1. rhombohedral Sb$_{2}$Se$_{3}$ (R$\bar{3}$m), 2D form, 3 monolayers: PBE+D3(BJ) computed E$_{gap}$ 0.2 eV [measured: bulk Sb2Se3 (Pnma): band gap = 1.18 eV (298 K)]
2. SnSi3 (Pmn21), (100) surface, 4.0 Å film, hydrogen-capped: BLYP computed E$_{gap}$ 2.1 eV
3. rock-salt YN (Fm$\bar{3}$m), (001) slab, thickness t = 12.3 Å: HSE06@PBE computed E$_{gap}$ 1.3 eV [measured: bulk YN (Fm-3m): band gap = 1.5 eV]
4. As$_{2}$Se$_{3}$ (C2/m), 2D form, 1-layer: PBE+rVV10L computed E$_{gap}$ 0.8 eV [measured: bulk As2Se3 (phase not stated): optical gap = 1.78 eV (single crystal, 298 K, photon energy where absorption coefficient is 100 cm-1)]
5. GaAlO$_{3}$ (R$\bar{3}$): PBE+D3 computed E$_{gap}$ 3.7 eV [measured: GaAlO3 (alloy, R-3c): band gap = 6.45 eV (film, XPS energy-loss onset)]
6. RuCuAl$_{2}$ (Cmme), (110) slab, thickness t = 6.4 Å: GGA-PBE computed E$_{gap}$ 0.0 eV
7. SnSi (Pmma), (100) slab, 8.6-Å-thick slab passivated with hydrogen: GGA-PBEsol computed E$_{gap}$ 0.0 eV
8. GeSnSTe (Amm2), 2D form, 2 monolayers: HSE computed E$_{gap}$ 0.4 eV
9. Li$_{8}$Ge$_{2}$SO$_{7}$ (Pm): HSE06@PBE computed E$_{gap}$ 4.2 eV
10. Ga$_{3}$Bi$_{3}$Al$_{2}$O$_{12}$ (R3): PBE0@PBE computed E$_{gap}$ 3.9 eV
11. Ga$_{2}$TeSe (R3m), 2D form, 2 monolayers: PBE0@PBE computed E$_{gap}$ 2.2 eV [measured: GaTe0.5Se0.5 (alloy, monoclinic, C2/m): band gap = 1.8 eV (nanostructure, photoluminescence)]
12. CdHgSeTe (P3m1), (11$\bar{2}$0) slab, thickness t = 11.4 Å: r²SCAN computed E$_{gap}$ 1.1 eV
13. GaSb (I$\bar{4}$m2), (100) slab, thickness t = 8.2 Å: LDA (VWN) computed E$_{gap}$ 0.0 eV [measured: bulk GaSb (zinc blende, F-43m): band gap = 0.73 eV (300 K, direct)]
14. GaAl2P2As (P3m1), (11-20) surface, 3.9 Å film: HSE06@PBE computed E$_{gap}$ 2.7 eV
15. Zr2SiGe (P21/m), (010) surface, 7.7 Å film: GGA-PBEsol computed E$_{gap}$ 0.0 eV
16. Sc$_{3}$In$_{2}$N$_{5}$ (Immm), (010) slab, thickness t = 6.9 Å: GGA-PBEsol computed E$_{gap}$ 0.8 eV
17. InGaSb$_{2}$, film, in (11$\bar{2}$0) orientation,, approximately 9 Å thick, with As on the outermost Sb sites: GGA-PBE computed E$_{gap}$ 1.1 eV
18. TaNbC$_{2}$ (P$\bar{6}$m2), (11$\bar{2}$0) slab, thickness t = 11.0 Å: LDA computed E$_{gap}$ 0.0 eV
19. SrGeMoO$_{6}$ (P312), (11$\bar{2}$0) slab, thickness t = 10.3 Å: GGA-PBE computed E$_{gap}$ 2.2 eV
20. GaAl$_{2}$SbAs$_{2}$ (I$\bar{4}$m2): HSE06@PBE computed E$_{gap}$ 1.7 eV
21. tetragonal BiOCl (P4/nmm): HSE06@PBE computed E$_{gap}$ 3.6 eV [measured: band gap = 3.46 eV (298 K, indirect, optical absorption)]
22. HfTiO$_{4}$ (P$\bar{4}$2$_{1}$m): HSE computed E$_{gap}$ 3.8 eV [measured: HfTiO4 (orthorhombic, Pbcn): optical gap = 3.42 eV (nanostructure, nanocrystalline sputtered film, allowed indirect transition, optical transmission)]
23. orthorhombic CaTiO3 (Pnma), (001) surface, 8.0 Å film: HSE computed E$_{gap}$ 3.8 eV [measured: bulk CaTiO3 (Pnma): band gap = 3.5 eV (approximate value)]
24. W$_{2}$MoS$_{6}$ (Cm): LDA computed E$_{gap}$ 0.8 eV